Computed values

| Formula | Symmetry | Functional | Mean atomic volume [Å³/atom] | expt. |
|---|---|---|---|---|
| tetragonal VTaO<sub>5</sub> | I4mm | DFT (PBEsol) | 17 | VTaO5 (Pnma): volume = 16.19 Å³/atom (diffraction) |